Simulation summary

Q: What does DFT-PBE give for ordered In<sub>0.5</sub>Al<sub>0.5</sub>N in No. 187 (pressure: 16 GPa)?
A: The mean electron effective mass is 0.17 electron masses.

Task: estimate the r2SCAN+rVV10 result for MnFeCo3Pt3 in Pmmm.
Answer: density of states within about 0.2 eV of the Fermi level 0.729 states/eV per atom, spin polarisation near the Fermi level -37.27 % and largest spin moment on one atom 3.398 μB

Task: estimate the DFT-PBE result for cubic perovskite BaMoO<sub>3</sub> in No. 221.
Answer: volume 13.7 Å³ per atom

Q: What does TASK give for Cd<sub>6</sub>S<sub>3</sub>Se<sub>2</sub>Te in No. 156?
A: The hole mass (harmonic mean over directions) is 0.411 m_e.

Q: What does DFT-PBEsol give for TiWAgCu<sub>2</sub> in No. 107?
A: The formation energy is 0.21 eV per atom.

Q: What does revTPSS give for TiVO<sub>4</sub> in No. 31?
A: The net magnetic moment is 0.17 μB per atom.

Task: estimate the rev-vdW-DF2 result for Co2OF2 in C2/m.
Answer: formation energy -1.11 eV per atom

In the lab, BAs (zinc blende, F-43m) shows a smallest direct gap of 4.12 eV (300 K, spectroscopic ellipsometry).
Q: What does DFT-HSE06 give for BAs in P3m1?
A: The computed smallest direct gap is 1.088 eV.

Task: estimate the DFT (LDA) result for an atomically thin sheet of antimony telluride (biaxial strain ε<sub>∥</sub> = -3%).
Answer: electron affinity 3.91 eV

Task: estimate the SCAN result for ordered Mg<sub>0.5</sub>Zn<sub>0.5</sub>Se in No. 166 (pressure: 1 GPa).
Answer: computed band gap 0.83 eV

Task: estimate the DFT-PBEsol result for ZrPdSi<sub>2</sub> in No. 31 (+2% strain along the [001] axis, no transverse cell relaxation).
Answer: mean distance to the nearest neighbour 2.563 Å, shortest distance from Si to its first shell of neighbours 2.492 Å and longest distance from Si to its first shell of neighbours 2.945 Å

Q: What does DFT-PBE give for cubic perovskite calcium hafnate (pressure: 6 GPa)?
A: The mean electron effective mass is 0.51 electron masses.

Q: What does DFT-PBEsol give for ordered Hf<sub>0.75</sub>Zr<sub>0.25</sub>N in No. 221?
A: The density of states within about 0.2 eV of the Fermi level is 0.310 states/eV per atom.

Q: What does HSE06@PBE give for HfSnO<sub>4</sub> in No. 65 (uniaxial strain ∥ [100]: +2.4%)?
A: The computed smallest direct gap is 4.011 eV.

Task: estimate the DFT-r2SCAN result for bcc rubidium.
Answer: density of states within about 0.2 eV of the Fermi level 0.827 states/eV per atom and mean Fermi velocity 8.174 10⁵ m/s

Q: What does rev-vdW-DF2 give for PbSn<sub>5</sub>O<sub>6</sub> in No. 99?
A: The mean electron effective mass is 0.28 electron masses.

Experimentally, InSb (zincblende, F-43m) has a bulk modulus of 47 GPa.
Task: estimate the DFT-PBEsol result for wurtzite InSb in P63mc.
Answer: bulk modulus 43 GPa

Task: estimate the DFT-PBE result for HfNiSi in No. 216 (pressure: 4 GPa) (remark: doubtful).
Answer: mean electronic relative permittivity 19.49 and long-wavelength refractive index (mean over directions) 4.414

Q: What does DFT-r2SCAN give for HfGe<sub>2</sub>SiO<sub>8</sub> in No. 6?
A: The hole mass (harmonic mean over directions) is 1.587 m_e.

Task: estimate the SevenNet-0 (machine-learned potential) result for FePtNi<sub>2</sub> in No. 10 (remark: without LO-TO splitting).
Answer: highest zone-center phonon frequency 239 cm⁻¹

Task: estimate the DFT-PBEsol result for RuHfSr₂O₆ in P4/mmm (at 5 GPa).
Answer: volume 12.5 Å³ per atom

Q: What does DFT-PBEsol give for SrMgVO<sub>4</sub> in No. 107?
A: The density of states within about 0.2 eV of the Fermi level is 0.335 states/eV per atom, the spin polarisation near the Fermi level is 83.68 % and the largest spin moment on one atom is 0.766 μB.

Task: estimate the PBE+D3 result for Al4B3P7 in Cm.
Answer: hole mass (harmonic mean over directions) 0.353 m_e

Task: estimate the SevenNet-0 (machine-learned potential) result for monoclinic ScLiN₂O₇ in C2 (remark: without LO-TO splitting).
Answer: highest zone-center phonon frequency 1127 cm⁻¹

Experiment gives La2Ti2O7 (P21) a density of 5.6 g/cm³.
Task: estimate the DFT-PBEsol result for pyrochlore lanthanum dititanate in No. 227.
Answer: lattice constant a 10.37 Å, density 5.792 g/cm³, mean distance to the nearest neighbour 2.054 Å, shortest distance from Ti to its first shell of neighbours 1.982 Å and longest distance from Ti to its first shell of neighbours 1.982 Å

Task: estimate the MACE-MPA-0 (machine-learned potential) result for CuGe<sub>3</sub>Se<sub>3</sub>Te in No. 123.
Answer: formation energy -0.11 eV per atom

Q: What does GW (G0W0 from PBE) give for ZrSnS<sub>3</sub>Se in No. 156?
A: The computed band gap is 1.04 eV.

Q: What does MEAM (force field) give for PdNi in P-3m1 (-2% biaxial strain in the (0001) plane)?
A: The volume is 12.8 Å³ per atom.

Q: What does DFT-PBE give for AgCuNiSn in No. 216 (biaxially strained by +1.5% in the (001) plane, cell otherwise fixed)?
A: The density of states within about 0.2 eV of the Fermi level is 0.434 states/eV per atom, the mean Fermi velocity is 7.728 10⁵ m/s and the energy relative to the unstrained cell is 3.635 meV/atom.

Task: estimate the SevenNet-l3i5 (machine-learned potential) result for Hf<sub>4</sub>ZrCN<sub>4</sub> in No. 160.
Answer: lowest optical phonon at the zone centre (negative if imaginary) 68.86 cm⁻¹

Task: estimate the AM05 result for InGaAl2P4 in P-4m2.
Answer: volume 21.9 Å³ per atom

In the lab, Ca3SiO (Imma) shows a = 6.668, b = 9.43, c = 6.668 Å (single crystal, 295 K, single-crystal XRD, on the paper's own axes).
Task: estimate the DFT-PBE result for Ca<sub>3</sub>SiO in No. 74 ((001) biaxial strain, ε = -2%).
Answer: lattice constant a 6.540 Å, lattice constant b 9.253 Å, lattice constant c 6.778 Å, density 2.661 g/cm³, mean distance to the nearest neighbour 2.489 Å and shortest distance from Ca to its first shell of neighbours 2.336 Å